Computed values

| crystal | symmetry | system | method | remark | result | experiment |
|---|---|---|---|---|---|---|
| Ti2TaGe3 | #65 | - | PBEsol | - | formation energy per atom -0.4 eV per atom | - |
| V3RhPt4 | #38 | at 12 GPa | PBEsol | - | density of electronic states g(E) within roughly 0.2 eV on either side of the Fermi level 0.953 states/eV per atom | - |
| FeB | #63 | - | TPSS | doubtful | mean atomic volume 8 A^3/atom | FeB (Pnma): volume = 8.23 Å³/atom (300 K, diffraction) |
| CaMgPH | R-3m | +2% biaxial strain in the (0001) plane | r2SCAN | - | effective mass of electrons 0.49 mₑ | - |
| TaNbAu8Ag2 | P4/mmm | +0.75% uniaxial strain along [001] | PET-OMat-S (machine-learned potential) | - | mean atomic volume 18 A^3/atom | - |
| Cr | #229 | - | PBEsol | - | density of electronic states g(E) within roughly 0.2 eV on either side of the Fermi level 0.694 states/eV per atom; average electron speed at the Fermi level 5.285 10⁵ m/s | - |
| Hf3Zr2Se7Te3 | #156 | - | r2SCAN+D3(BJ) | - | unit-cell edge length a 3.818 Å; c 31.94 Å; crystal density 6.808 g/cm³; average nearest-neighbor distance 2.715 Å | - |
| TaHg3 | P-6m2 | on the lattice of TaAu3 | r2SCAN | - | bulk modulus 222 GPa | - |
| CdSnZn2Te4 | I-4 | +0.75% biaxial strain in the (001) plane | HSE06 | - | ε⊥ (normal to the (001) plane) -1.118 % | - |
| rock-salt NbC | - | - | MS2 | - | density of electronic states g(E) within roughly 0.2 eV on either side of the Fermi level 0.351 states/eV per atom; average electron speed at the Fermi level 8.398 10⁵ m/s | - |
| PdPt5 | #12 | -1.5% uniaxial strain along [010] | PBEsol | - | density of electronic states g(E) within roughly 0.2 eV on either side of the Fermi level 1.752 states/eV per atom; strain-induced change in total energy 2.587 meV/atom; stress along the uniaxial loading direction (positive for tension) -4.043 GPa | - |
| AlMn | #123 | +2.4% biaxial strain in the (001) plane | PBEsol | not the ground state | ε⊥ (normal to the (001) plane) -2.986 % | - |
| IrAgPtNiAl4 | #47 | - | LDA | - | mean atomic volume 14 A^3/atom | - |
| YNaSn2S4 | P2/m | - | r2SCAN | - | crystal density 4.198 g/cm³; average nearest-neighbor distance 2.806 Å; unit-cell edge length a 6.942 Å; b lattice parameter 4.039 Å; c 7.098 Å; β (conventional cell) 108.4 degrees | - |
| VPt3Se6Te2 | P3m1 | +2% uniaxial strain along [11-20], other dimensions held | LDA | - | calculated band gap 0.0 eV | - |
| Cs2Sr2PAs | P4mm | -0.75% biaxial strain in the (001) plane | PET-OMAD-S (machine-learned potential) | - | strain-induced change in total energy 0.454 meV/atom; average in-plane stress (tensile positive) -0.253 GPa | - |
| BaIrPtO6 | #149 | - | LAK | - | magnetic moment per atom 0.3 μB/atom | - |
| V2Mo | #194 | - | PBEsol | - | mean atomic volume 14 A^3/atom | - |
| NiPdPt6Ge4 | #6 | - | rev-vdW-DF2 | - | calculated band gap 0.0 eV | - |
| ZrRh4Ga3 | #166 | +2% biaxial strain in the (0001) plane | BEEF-vdW | - | density of electronic states g(E) within roughly 0.2 eV on either side of the Fermi level 0.608 states/eV per atom | - |
| Co8InSiAl6 | #69 | no spin | PBEsol | - | mean atomic volume 12 A^3/atom | - |
| Pd2PtAuZn | #63 | - | r2SCAN | - | mean atomic volume 15 A^3/atom | - |
| BaMgLa2O5 | Immm | - | MACE-MPA-0 (machine-learned potential) | - | G_VRH 51.38 GPa; VRH-averaged elastic modulus E 133.5 GPa; Poisson's ratio (Voigt–Reuss–Hill average) 0.299; longitudinal wave velocity of the polycrystalline aggregate 5.441 km s⁻¹; aggregate shear-wave velocity VS 2.913 km s⁻¹; elastic-constant Debye temperature TD 385.8 K | - |
| WCo2Zn | #123 | - | r2SCAN-L | - | density of electronic states g(E) within roughly 0.2 eV on either side of the Fermi level 0.703 states/eV per atom; average electron speed at the Fermi level 4.108 10⁵ m/s | - |
| SrMnWO6 | #149 | - | SCAN+rVV10 | - | magnetic moment per atom 0.3 μB/atom | - |
| MnCu2Sb | #225 | - | PBEsol | without LO-TO splitting | highest phonon wavenumber at q = 0 (without LO–TO splitting) 162 1/cm | - |
| BaSc2Te4O12 | P-1 | - | HSE06 | - | formation energy per atom -2.0 eV per atom | - |
| ordered Zn0.5Hg0.5S | #11 | on the lattice of CdHgS2 | r2SCAN+rVV10 | - | effective mass of electrons 0.20 mₑ | - |
| Hf4GaS8 | F-43m | - | HSE06 | - | density of electronic states g(E) within roughly 0.4 eV on either side of the Fermi level 0.336 states/eV per atom | - |
| Y3Ni4As4 | #71 | - | r2SCAN+rVV10 | - | mean atomic volume 17 A^3/atom | - |
| SnHgSe2 | #122 | - | PBEsol | without LO-TO splitting | highest phonon wavenumber at q = 0 (without LO–TO splitting) 157 1/cm | - |
| Rb5AgAs2 | R-3m | - | PET-OMat-S+D3(BJ) (machine-learned potential) | - | minimum optical phonon frequency ω_min at the Γ point (imaginary modes negative) 35.13 1/cm | - |